Calculated properties

* MnCuO₂ [P4/mmm], at 3 GPa: DFT (PBE) V/N 10 Å³/atom [experimental value: MnCuO2 (C2/m) at ambient pressure: volume 11.38 Å³/atom (diffraction)]
* Si5Ge3Sn2 [R3m], +0.75% biaxial strain in the (0001) plane: DFT (PBE) strain along the (0001) plane normal -0.284 %
* wurtzite ZnO [P6₃mc], -2% uniaxial strain along [1-100]: PBE+U direction-averaged hole mass mh (harmonic mean) 0.622 m₀ [experimental value: unstrained ZnO (P63mc): hole mass 0.59 m_e (overall value)]
* CdSb4Te7 [P-3m1], on the lattice of GeSb4Te7: rVV10 calculated electronic band gap 0.0 eV
* TiCuTlN₂ [P4̄m2]: DFT (PBEsol) a-axis lattice constant 3.589 Å, lattice constant c 6.238 Å, D_calc 7.104 g cm⁻³, avg. NN distance rNN 2.170 Å
* GaAlN2 [R3m]: RPBE V/N 11 Å³/atom
* V₂Ti₆C₅ [R3̄m]: DFT (PBE) formation energy -0.7 eV atom⁻¹
* HgNaCl₂ [P4/mmm]: DFT (PBE) DOS near EF (about ±0.2 eV) 0.262 states/eV per atom, Fermi-surface average of vF 6.403 10⁵ m/s
* α-Fe, -2.4% uniaxial strain along [001]: DFT-LDA total magnetic moment per atom 2.1 Bohr magnetons per atom [experimental value: unstrained Fe (Im-3m): saturation moment per atom 2.2 μB (bulk)]
* ZnGeN₂ [P6̄m2], on the lattice of ZnSiN2: PBE+D3(BJ) DOS near EF (about ±0.2 eV) 0.273 states/eV per atom, Fermi-surface average of vF 4.286 10⁵ m/s
* SnGeSi6 [R3m]: DFT-LDA calculated electronic band gap 0.2 eV
* Mo4S7Se [P3m1], -1.5% biaxial strain in the (0001) plane: PBE+D3(BJ) strain along the (0001) plane normal 0.533 %
* NbTiO₄ [Pmma], -0.75% uniaxial strain along [010]: r2SCAN meta-GGA first-shell Nb bond distance (max.) 2.075 Å, average lateral strain 0.314 %
* TaYO₄ [P2₁], +1.12% shear strain between [001] and [010]: DFT (PBE) average electron effective mass 1.34 m₀
* B2 AlPd [Pm3̄m], +0.5% biaxial strain in the (110) plane: DFT (PBE) DOS near EF (about ±0.2 eV) 0.322 states/eV per atom, Fermi-surface average of vF 10.39 10⁵ m/s, strain energy 0.544 meV/atom, mean in-plane stress (negative in compression) 1.238 GPa
* Li2Hg2Sn2Sb3As [Fmm2]: SevenNet-l3i5 (machine-learned potential) lowest optical phonon frequency at Γ (imaginary shown as negative) -38.35 cm^-1